Simulation summary

When Sn in Cmcm is calculated with sX-LDA (remark: doubtful: the gap is so narrow that the bands may be crossed or inverted), the calculated VBM–CBM gap is 0.0 eV. As measured, Sn (α) has a band gap of 0.0 eV (300 K, direct).
We ran DFT-PBEsol on TiAgF$_6$ in P$\bar{1}$ (under biaxial strain of +1.5% in the (001) plane) and found that its calculated VBM–CBM gap is 0.2 eV.
We ran DFT-HSE06 on WRh$_5$ in P$\bar{6}$2m and found that its calculated VBM–CBM gap is 0.0 eV.
We ran WC on ScAlN2 in P-4m2 (at 8 GPa) and found that its calculated VBM–CBM gap is 2.0 eV.
We ran DFT (LDA) on W$_2$MnSe$_4$Te$_2$ in P3m1 (remark: not the ground state) and found that its calculated VBM–CBM gap is 0.0 eV.
When Cu2MgCl4 in P-42m is calculated with PBEsol0, the calculated VBM–CBM gap is 4.1 eV.
We ran DFT-HSE06 on CsSrBiBr6 in P312 (-0.8% biaxial strain in the (11-20) plane) and found that its calculated VBM–CBM gap is 4.5 eV.
We ran DFT-r2SCAN on Cd3Ga2 in P-3m1 and found that its calculated VBM–CBM gap is 0.0 eV.
When Al8P4As3Sb in P3m1 (-1.5% uniaxial strain along [11-20]) is calculated with DFT-HSE06, the calculated VBM–CBM gap is 0.7 eV.
When Cu$_2$InAlTe$_4$ in I$\bar{4}$2m is calculated with HISS+SOC, the calculated VBM–CBM gap is 1.2 eV.
When half-Heusler TiIrSb (+2.4% uniaxial deformation along [110]) is calculated with DFT (LDA), the calculated VBM–CBM gap is 0.7 eV. In experiments on unstrained TiIrSb (F-43m), the optical gap is 2.4 eV (diffuse reflectance).
When Pb$_2$Hg$_2$S$_3$Se in R$\bar{3}$m is calculated with AM05, the calculated VBM–CBM gap is 0.0 eV.
When V$_4$ZnAlN$_2$ in P$\bar{6}$m2 is calculated with DFT (LDA), the calculated VBM–CBM gap is 0.0 eV.
When B1 AlN (under biaxial strain of -1.2% in the (001) plane) is calculated with GLLB-SC, the calculated VBM–CBM gap is 7.7 eV. When unstrained AlN (2H, P63mc) is measured, the band gap is 6.2 eV (300 K).
When ScAlSe₂O₆F₂ in Pm, no. 6 is calculated with r2SCAN+D3(BJ)-ATM, the calculated VBM–CBM gap is 4.1 eV.
When AlB$_4$N$_5$ in Imm2 (+2% biaxial strain parallel to (001), zero out-of-plane strain) is calculated with DFT-HSE06, the calculated VBM–CBM gap is 4.6 eV.
We ran HLE17 on Cs$_2$PdO$_2$ in Cmc2$_1$ and found that its calculated VBM–CBM gap is 1.1 eV.
We ran DFT-r2SCAN on GaAl$_2$P$_2$As in P3m1 (under biaxial strain of +0.75% in the (0001) plane) and found that its calculated VBM–CBM gap is 1.8 eV.
When TiSiC$_2$ in R3m (under biaxial strain of +2% in the (0001) plane) is calculated with DFT-PBEsol, the calculated VBM–CBM gap is 1.0 eV.
When Pb$_2$MgSnSe$_4$ in P2/m (lattice parameters set to Pb$_2$CdSnSe$_4$ values) is calculated with DFT-HSE06, the calculated VBM–CBM gap is 0.3 eV.
We ran DFT-r2SCAN on ordered Zr$_{1.5}$Hf$_{0.5}$N in Amm2 and found that its calculated VBM–CBM gap is 0.0 eV.
When La2YTl3S3TeSe2 in P1 is calculated with r2SCAN0, the calculated VBM–CBM gap is 3.1 eV.
When CaBeSbH in P3m1 is calculated with r2SCAN0, the calculated VBM–CBM gap is 2.7 eV.
We ran DFT-HSE06 on Mg$_5$ZnO$_6$ in P$\bar{3}$m1 and found that its calculated VBM–CBM gap is 5.4 eV.
We ran DFT-r2SCAN on AuB in I4/mmm (lattice parameters set to PtB values) and found that its calculated VBM–CBM gap is 0.0 eV.
When Ir5RhSi4 in C2/m (+2.4% biaxial strain in the (001) plane) is calculated with DFT-r2SCAN, the calculated VBM–CBM gap is 0.0 eV.
We ran LDA (VWN) on HfRuIr6 in P4/mmm and found that its calculated VBM–CBM gap is 0.0 eV.
When NaBC in P63/mmc is calculated with TASK, the calculated VBM–CBM gap is 1.5 eV.
When GaPSSe$_3$ in P1 (under biaxial strain of +0.5% in the (001) plane) is calculated with HISS, the calculated VBM–CBM gap is 3.0 eV.
We ran DFT-PBEsol on SrCa$_2$LaNi in P4/mmm and found that its calculated VBM–CBM gap is 0.0 eV.
We ran DFT-r2SCAN on GaS in Pnnm (+2% uniaxial strain along [100], other dimensions held) and found that its calculated VBM–CBM gap is 2.0 eV. In the lab, unstrained GaS (P63/mmc) shows a band gap of 2.55 eV (derivative of transmittance and reflectance spectra).
When ordered CaSe$_{0.25}$Te$_{0.75}$ in Cmmm is calculated with HSE12s, the calculated VBM–CBM gap is 2.3 eV.